{"compound": "ZnBi2SnO6", "space_group": "R3", "method": "MACE-MPA-0 (machine-learned potential)", "bulk modulus [GPa]": 80}
{"compound": "Li3AlAs2Mo2O14", "space_group": "P-1", "method": "PBE0@PBE", "calculated band gap [eV]": 5.46}
{"compound": "H2ZnSO5", "space_group": "P-1, triclinic", "system": "-3.6% (100) biaxial strain", "method": "DFT-LDA", "hole mass (harmonic mean over directions) [m_e]": 2.001}
{"compound": "HfMoCN", "space_group": "R3m, rhombohedral", "method": "DFT (PBE)", "volume [Å³ per atom]": 11.2}
{"compound": "BeCd3O4", "space_group": "I-42m", "method": "DFT (PBEsol)", "volume [Å³ per atom]": 13.2}
{"compound": "MoPF", "space_group": "P-6m2, hexagonal", "method": "r2SCAN+rVV10", "density of states within about 0.2 eV of the Fermi level [states/eV per atom]": 0.851}
{"compound": "Pt4AlTlP3I3", "space_group": "P3m1, trigonal", "system": "uniaxially strained by -4.5% along [0001]", "method": "DFT (PBEsol)", "volume [Å³ per atom]": 21.0}
{"compound": "SnGeSSe", "system": "atomically thin sheet", "method": "LAK", "remark": "doubtful", "electron affinity [eV]": 3.33}
{"compound": "cubic Laves phase Au2Pb", "system": "-1% (001) biaxial strain", "method": "DFT (PBEsol)", "lowest optical phonon at the zone centre (negative if imaginary) [cm⁻¹]": -28.79}
{"compound": "HfZr2VS8", "space_group": "Amm2, orthorhombic", "method": "DFT (PBEsol)", "density [g/cm³]": 4.105, "mean distance to the nearest neighbour [Å]": 2.402, "lattice constant a [Å]": 3.556, "lattice constant b [Å]": 9.870, "lattice constant c [Å]": 15.41, "mean distance from the S site to its 2 nearest neighbours [Å]": 2.443}
{"compound": "WTi3C4", "space_group": "R-3m, rhombohedral", "system": "+1% (0001) biaxial strain", "method": "DFT (PBEsol)", "density of states within about 0.2 eV of the Fermi level [states/eV per atom]": 0.281, "energy relative to the unstrained cell [meV/atom]": 3.724, "mean in-plane stress, positive in tension [GPa]": 5.906}
{"compound": "K2NiO2", "space_group": "I4/mmm", "expt.": "volume = 20.06 Å³/atom (diffraction)", "method": "r2SCAN meta-GGA", "volume [Å³ per atom]": 19.7}
{"compound": "ordered W0.5Mo0.5O3", "space_group": "Cmm2, orthorhombic", "system": "uniaxially strained by +2% along [100]", "method": "DFT (PBE)", "longest distance from O to its first shell of neighbours [Å]": 1.817, "mean transverse strain [%]": -0.714}
{"compound": "Al3P2As", "space_group": "P3m1, trigonal", "method": "WC", "hole mass (harmonic mean over directions) [m_e]": 0.307}
{"compound": "ScGaAlN3", "space_group": "I4mm, tetragonal", "method": "DFT (PBEsol)", "lattice constant a [Å]": 3.048, "lattice constant c [Å]": 12.61, "density [g/cm³]": 5.205, "mean distance to the nearest neighbour [Å]": 2.030, "shortest distance from Sc to its first shell of neighbours [Å]": 2.157, "longest distance from Sc to its first shell of neighbours [Å]": 2.191}
{"compound": "PbSrSn2O6", "space_group": "P-6m2, hexagonal", "system": "P = 1.5 GPa", "method": "DFT (PBEsol)", "volume [Å³ per atom]": 14.7}